Computed values

Calculations on Mg3SeTe2 (Imm2) with PBEsol+D3(BJ) (remark: doubtful) yield a hole effective mass (harmonic mean over directions) of 0.758 m0. With GGA-PBE, we obtain for Sc3Al2BN6 (P3m1) (on the lattice of Ga3Al2BN6) a hole effective mass (harmonic mean over directions) of 1.386 m0. With GGA-PBE, we obtain for SnGeSi2O8 (Cmm2) (-2% uniaxial strain along [100]) a unit-cell edge length a of 6.081 angstrom, a unit-cell edge length b of 6.334 angstrom, a unit cell dimension c of 5.852 angstrom, a crystallographic density Dx of 5.532 g cm⁻³, a nearest-neighbor distance averaged over all atoms of 1.825 angstrom and a shortest Si nearest-neighbour distance of 1.775 angstrom. With MACE-MPA-0 (machine-learned potential), we obtain for mcconnellite (copper(I) chromite) a cell volume per atom of 11.6 Å³/atom. In the lab, it shows a volume of 10.91 Å³/atom (diffraction). Calculations on AgPd2Ge (Fm-3m) with PET-OMat-S (machine-learned potential) (remark: without LO-TO splitting) yield a top zone-centre optical mode of 171 cm^-1. With GGA-PBEsol, we obtain for w-boron nitride ((11-20) in-plane biaxial strain of +1%) a frequency of the lowest Γ-point optical mode (negative values denote imaginary frequencies) of 465.8 cm^-1 and an ε∞ (isotropic average) of 4.666. Experimentally, unstrained BN (zincblende, F-43m) has an electronic permittivity of 4.5. With GGA-PBE, we obtain for a 2D sheet of stannic selenide (SnSe2) (in-plane εxx = εyy = +2%) (remark: without LO-TO splitting) a top zone-centre optical mode of 240 cm^-1. With GGA-PBEsol, we obtain for tetragonal lead titanium oxide a frequency of the lowest Γ-point optical mode (negative values denote imaginary frequencies) of 89.30 cm^-1 and an ε∞ (isotropic average) of 7.190. In the lab, it shows an electronic permittivity of 6.25. With r2SCAN+D4, we obtain for AgIn (P4/mmm) an electronic density of states near the Fermi level (within about 0.2 eV) of 0.324 states/eV per atom and an average Fermi velocity of 12.22 10⁵ m/s. Calculations on Ga4BiAs2Sb (Pmm2) with GGA-PBEsol (remark: doubtful) yield an electronic density of states near the Fermi level (within about 0.2 eV) of 0.031 states/eV per atom. Calculations on t-lanthanum orthoniobate ((001) in-plane biaxial strain of +0.75%) with GGA-PBE yield a theoretical E_gap of 4.12 eV. Experimentally, LaNbO4 (C2/c) has an optical gap of 4.35 eV (from a fit that allows for excitons, at an unstated temperature, by diffuse reflectance, on a powder). Calculations on CoTiCu2 (Pmmm) with GGA-PBEsol yield an E_f of -0.04 eV atom⁻¹. With GGA-PBEsol, we obtain for MnFe2Ni (C2/m) (remark: doubtful) a shortest Ni nearest-neighbour distance of 2.429 angstrom and a longest Ni bond length in the first coordination shell of 2.465 angstrom. With GGA-PBEsol, we obtain for Ru2CuAl (Pmn21) ((001) in-plane biaxial strain of +4.5%) a longest Cu bond length in the first coordination shell of 2.789 angstrom and an out-of-plane strain normal to (001) of -3.355 %. Calculations on OsTcO6 (P4/mmm) with r2SCAN meta-GGA yield an electronic density of states near the Fermi level (within about 0.2 eV) of 0.286 states/eV per atom. With r2SCAN+SOC, we obtain for zinc blende SiGe (remark: doubtful: it includes the strain energy of another functional's geometry) an energy per atom referenced to the Pmma structure of 3.32 meV per atom.